DFT results

HSE06+D3(BJ) run on Ca4PdCuZn2 (P-6m2) finished: mean atomic volume = 26.6 A^3/atom
PET-OMat-S (machine-learned potential) run on Pt5Au (P4/mmm) finished: mean atomic volume = 16.0 A^3/atom
DFT-r2SCAN run on Cd2Hg2SeTe3 (Amm2) finished: mean atomic volume = 33.9 A^3/atom
TM run on MgHgGe2P4 (I-4), uniaxially strained by -1.2% along [001] finished: mean atomic volume = 21.8 A^3/atom
MACE-MPA-0 (machine-learned potential) run on Sc2Ti2Ni7Pd5 (I-42m), -1.5% isotropic strain within the (001) plane finished: mean atomic volume = 13.6 A^3/atom
Stillinger-Weber (force field) run on Hg8SeTe7 (R3m) finished: mean atomic volume = 33.0 A^3/atom
PET-OMat-S (machine-learned potential) run on Mn3CoGa4 (P4/mmm), +1% isotropic strain within the (110) plane finished: mean atomic volume = 13.3 A^3/atom
SOGGA run on Ti6C3N (C2) finished: mean atomic volume = 11.6 A^3/atom
DFT-r2SCAN run on Ta2Nb9 (C2/m), +1.5% uniaxial strain along [001] finished: mean atomic volume = 18.0 A^3/atom
DFT-PBEsol run on NbRuCoTi (F-43m) (remark: not the ground state) finished: mean atomic volume = 14.2 A^3/atom
rev-vdW-DF2 run on AsF3 (Ama2) finished: mean atomic volume = 16.1 A^3/atom
r2SCAN+D3(BJ) run on C3H3IO2 (Cmce), under an applied pressure of 0.5 GPa finished: mean atomic volume = 12.8 A^3/atom; vs measured: C3H3IO2 (Cmce) at ambient pressure: volume 13.97 Å³/atom (213 K, diffraction)
HSE06+D3 run on C52H46S4 (P-1) finished: mean atomic volume = 10.6 A^3/atom
DFT-r2SCAN run on Co3Ir2Si5 (C2/m), uniaxially strained by -0.8% along [100] finished: mean atomic volume = 11.9 A^3/atom
DFT-PBEsol run on Mn2CoGe (P4/mmm), -3% biaxial strain in the (001) plane finished: mean atomic volume = 11.2 A^3/atom
PET-MAD-S 1.6 (machine-learned potential) run on Ti4Te5S (C2/m) finished: mean atomic volume = 23.7 A^3/atom
PET-OMat-S+D3(BJ) (machine-learned potential) run on alpha-BeO finished: mean atomic volume = 6.9 A^3/atom; vs measured: volume 6.90 Å³/atom (diffraction)
DFT-PBEsol run on Zn4Hg2S5Se (P3m1) finished: mean atomic volume = 21.7 A^3/atom
DFT-r2SCAN run on YPt2Sn (P6_3/mmc), uniaxially strained by -3% along [1-100] finished: mean atomic volume = 20.0 A^3/atom
GAM run on Hf4AlC2Se (P-6m2) finished: mean atomic volume = 16.0 A^3/atom
DFT-PBEsol run on La4Ni8AgPdSb6 (I-42m) finished: mean atomic volume = 19.0 A^3/atom
MS-B86bl run on MgSnBi2 (P4/mmm) finished: mean atomic volume = 27.8 A^3/atom
PET-OMat-S (machine-learned potential) run on Mg2Ir2Ga3 (C2/m) finished: mean atomic volume = 17.4 A^3/atom
DFT-PBEsol run on Li3SbO4 (C2/m) finished: mean atomic volume = 9.4 A^3/atom; vs measured: Li3SbO4 (P2/c): volume 9.49 Å³/atom (293 K, diffraction)